With DFT (LDA), we obtain for NiCuSi2 (Pmn21) a computed band gap of 0.00 eV.
With revPBE, we obtain for ZrWTi2C4 (R-3m) a computed band gap of 0.00 eV.
Calculations on CdZnW2O8 (P2) (-3% biaxial strain in the (001) plane) with PBE0@PBE yield a computed band gap of 5.34 eV.
With HSE06@PBE, we obtain for Li7SbO6 (R3) (+3.6% [1-100]/[11-20] shear strain) a computed band gap of 5.49 eV.
Calculations on Cd6SeSTe4 (P3) ([1-100] axis strained uniaxially by -1.2%) with DFT-PBE yield a computed band gap of 0.35 eV.
Calculations on ordered Ga0.25Al0.75N (P3m1) with GW (G0W0 from PBE) yield a computed band gap of 4.84 eV. As measured, Ga0.25Al0.75N (alloy, P63mc) has a band gap of 5.2 eV (film, doped, 295 K, photoluminescence).
Calculations on Mo4SSe7 (P3m1) (+2% biaxial strain in the (0001) plane) with GFN1-xTB (tight binding) yield a computed band gap of 0.38 eV.
With AM05, we obtain for In5AlSb6 (Cm) a computed band gap of 0.00 eV.
With LDA (VWN), we obtain for Cu2ScAlO4 (P-3m1) a computed band gap of 1.92 eV.
With DFT-PBEsol, we obtain for MgO (R-3m) a computed band gap of 4.02 eV. Measurements on MgO (cubic, Fm-3m) find a band gap of 7.5 eV.
Calculations on Sn5S2Se3 (Immm) (at 0.5 GPa) with WC yield a computed band gap of 0.00 eV.
Calculations on half-Heusler LuNiSb (+1.2% (111) biaxial strain) with PBE0 yield a computed band gap of 0.94 eV.
With DFT-r2SCAN, we obtain for PtIrSi2 (Pmn21) a computed band gap of 0.00 eV.
Calculations on BaCdPF (P4/nmm) with B3LYP yield a computed band gap of 2.31 eV.
With PBEsol0, we obtain for tetragonal lead titanate ([110] axis strained uniaxially by +1.5%) a computed band gap of 3.88 eV.
With B3PW91, we obtain for Ge3Si (P3m1) (-3% biaxial strain in the (0001) plane) a computed band gap of 1.13 eV.
Calculations on 2H-silicon carbide (under 5 GPa pressure) with PW91 yield a computed band gap of 2.30 eV. As measured, SiC (2H, P63mc) at ambient pressure has a band gap of 3.3 eV (298 K, indirect, approximate).
With DFT-PBE, we obtain for Sr3NbTi2O9 (P4/mmm) (-3% (001) biaxial strain) a computed band gap of 0.00 eV.
With HSE06@PBE, we obtain for Zn6S5Se (P3m1) (+0.75% (0001) biaxial strain) a computed band gap of 2.73 eV.
With HSE03, we obtain for Sr2TiZnO6 (P4/mmm) a computed band gap of 0.00 eV.
Calculations on Ba3HfTi2O9 (Pmm2) (+1.6% (001) biaxial strain) with DFT-r2SCAN yield a computed band gap of 2.51 eV.
With LAK, we obtain for ordered Ga0.6Al0.4Sb (R3m) (under 1.5 GPa pressure) a computed band gap of 0.82 eV. When Ga0.6Al0.4Sb (alloy, F-43m) is measured, the band gap is 1.16 eV (300 K, cast ingot, p-type 8.6e17 to 2.8e18 cm-3, optical).
With GW (G0W0 from PBE), we obtain for TiPBr (P3m1) (-1.5% (0001) biaxial strain) a computed band gap of 1.47 eV.
With vdW-DF-cx, we obtain for HfSnS4 (P-3m1) ((0001) in-plane biaxial strain of +2.4%, no out-of-plane cell relaxation) a computed band gap of 0.79 eV.